GGA-PBEsol gives TiN (remark: doubtful: it includes the strain energy of another functional's geometry) an enthalpy of formation of -1.97 eV/atom. Measurements on it find a formation enthalpy of -338 kJ/mol, or -1.75 eV/atom (rock-salt (B1), 293 K). rigid-ion Morse (force field) gives α-quartz GeO2 (P3221) a volume per atom of 16.6 Å3/atom. When it is measured, the volume is 13.53 Å³/atom (diffraction). PET-OMAD-S (machine-learned potential) gives In5N2As3 (R3m, #160) a softest optical mode frequency at q = 0 (negative if unstable) of 27.42 cm^-1. GGA-PBE gives a neutral Ti interstitial in tau-Co20Ti3B6 (29 atoms/cell) a largest displacement magnitude among host-lattice atoms of 0.122 Å. LDA predicts that a sheet of NbS2 (P-3m1) (1 layer) has a mean density of states in a window of roughly ±0.2 eV centred on EF of 0.600 states/eV per atom. MACE-MPA-0+D3(BJ) (machine-learned potential) predicts that AlGa5SbAs5 (P2, #3) has a volume per atom of 23.7 Å3/atom. MACE-MPA-0 (machine-learned potential) predicts that the (110) surface of Heusler TiRu2Al (Fm-3m) (4.3 Å film) has a surface energy σ of 2.29 J/m2. GGA-PBE predicts that Si-site Ga (site 2 of 2) in Co4MoV3Si4 (P-43m, #215) (25% Ga substitution) has a cell length a of 5.474 Å, an average bond length at the dopant site (4 nearest neighbors) of 2.425 Å and a volumetric strain based on volume per atom of 1.308 %.